{"compound": "O2SnZn", "space_group": "C2/m, no. 12", "method": "DFT-PBEsol", "volume [Å³ per atom]": 13}
{"compound": "ZrNbGe4", "space_group": "F222", "method": "PET-MAD-S 1.6 (machine-learned potential)", "volume [Å³ per atom]": 17}
{"compound": "H-phase AlCTi2", "method": "PET-OMAD-S (machine-learned potential)", "volume [Å³ per atom]": 14}
{"compound": "ClPW", "space_group": "P-6m2, no. 187", "method": "PBE+D3(BJ)", "volume [Å³ per atom]": 17}
{"compound": "HgS", "space_group": "P3_221, no. 154", "method": "PET-OMat-S (machine-learned potential)", "volume [Å³ per atom]": 28, "measured": "volume = 23.55 Å³/atom (diffraction)"}
{"compound": "tetragonal InTe", "method": "SevenNet-0 (machine-learned potential)", "volume [Å³ per atom]": 34, "measured": "InTe (Fm-3m): volume = 29.22 Å³/atom (diffraction)"}
{"compound": "Mn2Si12V", "space_group": "C2/c, no. 15", "method": "DFT-PBE", "volume [Å³ per atom]": 14}
{"compound": "ordered Sn1.5Ge0.5C", "space_group": "P3m1, no. 156", "method": "revPBE+D3(BJ)", "volume [Å³ per atom]": 20}
{"compound": "AlGaInN4Sc", "space_group": "Cm, no. 8", "method": "DFT-PBE", "volume [Å³ per atom]": 11}
{"compound": "C4MoZr3", "space_group": "C2/m, no. 12", "system": "+3% uniaxial strain along [001]", "method": "DFT-PBE", "volume [Å³ per atom]": 12}
{"compound": "PdNi3", "space_group": "Pmmm", "method": "EAM (force field)", "volume [Å³ per atom]": 12}
{"compound": "B2 RuAl", "space_group": "Pm-3m", "method": "MACE-MPA-0 (machine-learned potential)", "volume [Å³ per atom]": 14, "measured": "volume = 13.39 Å³/atom (diffraction)"}
{"compound": "CrN2Ti", "space_group": "Fd-3m, no. 227", "method": "PET-OMat-S (machine-learned potential)", "volume [Å³ per atom]": 9}
{"compound": "Al2C4Mo3Ti3", "space_group": "P3m1, no. 156", "system": "-1% biaxial strain in the (10-10) plane", "method": "PET-OMat-S (machine-learned potential)", "volume [Å³ per atom]": 12}
{"compound": "Zn2SSe", "space_group": "P-6m2", "system": "at 4 GPa", "method": "DFT-r2SCAN", "volume [Å³ per atom]": 17}
{"compound": "Cl2LiMg", "space_group": "P4/mmm, no. 123", "system": "at 10 GPa", "method": "PET-OMAD-S (machine-learned potential)", "volume [Å³ per atom]": 17}
{"compound": "LiCd5O3F5", "space_group": "R3m", "method": "vdW-DF2", "volume [Å³ per atom]": 16}
{"compound": "Al2GaN4Y", "space_group": "C2/m, no. 12", "system": "-0.5% uniaxial strain along [100]", "method": "PET-MAD-S 1.6 (machine-learned potential)", "volume [Å³ per atom]": 10}
{"compound": "GaN4Sc2Y", "space_group": "I4/mmm, no. 139", "method": "DFT-PBE", "volume [Å³ per atom]": 12}
{"compound": "GeSbScTe4", "space_group": "F222, no. 22", "system": "I-4m2 order", "method": "DFT-PBEsol", "volume [Å³ per atom]": 29}
{"compound": "hexagonal Co2Ge", "system": "at 8 GPa", "method": "DFT-PBE", "volume [Å³ per atom]": 11}
{"compound": "CdSe3Zn2", "space_group": "P3m1, no. 156", "method": "Stillinger-Weber (force field)", "volume [Å³ per atom]": 24}
{"compound": "Al2GaIn3N6", "space_group": "P3m1, no. 156", "system": "+1.2% biaxial strain in the (11-20) plane", "method": "DFT-PBEsol", "volume [Å³ per atom]": 13}
{"compound": "Nb2ReV", "space_group": "P2/m, no. 10", "method": "MACE-MPA-0 (machine-learned potential)", "volume [Å³ per atom]": 16}
{"compound": "AlGaInP3", "space_group": "P3m1, no. 156", "method": "GFN1-xTB (tight binding)", "volume [Å³ per atom]": 23}
{"compound": "CoNiAl2", "space_group": "P4/mmm", "system": "at 3 GPa", "method": "DFT-PBEsol", "volume [Å³ per atom]": 11}
{"compound": "InLi3Se2", "space_group": "Cmme, no. 67", "method": "DFT-PBEsol", "volume [Å³ per atom]": 29}
{"compound": "Pb2HfZrO6", "space_group": "P4/mmm", "system": "at 4 GPa", "method": "DFT (LDA)", "volume [Å³ per atom]": 13}
{"compound": "Ni2Ga3", "space_group": "P-3m1", "method": "DFT (LDA)", "volume [Å³ per atom]": 13, "measured": "volume = 13.89 Å³/atom (diffraction)"}
{"compound": "CoNiCu2", "space_group": "P4mm", "system": "-2.4% biaxial strain in the (001) plane", "method": "DFT (LDA)", "volume [Å³ per atom]": 10}
{"compound": "stannite Ag2S4SnZn", "system": "+1.5% biaxial strain in the (110) plane", "method": "PET-MAD-S 1.6 (machine-learned potential)", "volume [Å³ per atom]": 23}
{"compound": "AuInO", "space_group": "Cmme, no. 67", "method": "LAK", "volume [Å³ per atom]": 22}